[DFT-r2SCAN] Ag2HgGeS2Se2(110) surface in Fmm2, 14.4 Å film: computed band gap = 0.78 eV
[DFT-r2SCAN] La2Ir4AsP3 in P-4m2, neutral iridium vacancy defect (VIr) (site 3 of 3), 30-atom cell, from the pure elements: formation enthalpy = 1.30 eV
[MACE-MPA-0 (machine-learned potential)] Y3Co(100) surface in Pnma, 3.4 Å film: specific surface energy = 1.00 J m-2
[MACE-MPA-0 (machine-learned potential)] SnGe3Se8 in C2: bulk modulus B_0 = 16 GPa
[PET-OMat-S (machine-learned potential)] Zn5CdS2SeTe3 in Cm: isotropic aggregate V_S = 2.133 km s⁻¹, Debye temperature derived from elastic moduli = 238.5 K
[PBEsol+U] GdNi4As2(100) surface in P42/mnm, 10.8 Å film: computed band gap = 0.00 eV
[DFT-r2SCAN] TlPdF3 in Pm-3m, neutral palladium vacancy defect (VPd), 40-atom cell: average nearest-neighbor outward relaxation at the defect site = 0.176 Å, greatest distance moved by any host atom = 0.176 Å
[DFT-HSE06] β-PbO2 in P42/mnm, (100) surface, 5.0 Å film: computed E_g^dir = 1.872 eV
[r2SCAN+rVV10] Ti3FeN(110) surface in Cmcm, 11.4 Å film: vacuum work function = 3.21 eV
[r2SCAN+SOC] Hf2Nb2TiC5 in R3m, tungsten substituting for titanium (WTi), 1 in 4: density of states within about 0.4 eV of the Fermi energy = 0.279 states/eV per atom
[DFT-HSE06] HfNb2Mo8(001) surface in C2/m, 20.6 Å film (remark: doubtful: it includes the strain energy of another functional's geometry): specific surface energy = 3.30 J m-2
[MACE-MPA-0 (machine-learned potential)] La2Zn6SiGe in Amm2: atomic volume = 19.6 Å^3/atom
[DFT-PBEsol] Zr3Ir2AuAl3(10-10) surface in P-62m, 6.3 Å film: density of states within about 0.2 eV of the Fermi energy = 0.826 states/eV per atom
[DFT-r2SCAN] TlCdSbCl6 in P312, (11-20) surface, 3.4 Å film: ionization potential (IP) = 6.86 eV
[rMS-RPBEl] K2CdSbH(100) surface in P21/m, 14.1 Å film: ionization potential (IP) = 1.72 eV
[DFT-PBEsol] Mo in Im-3m: atomic volume = 15.3 Å^3/atom [experimental value: volume 15.58 Å³/atom (diffraction)]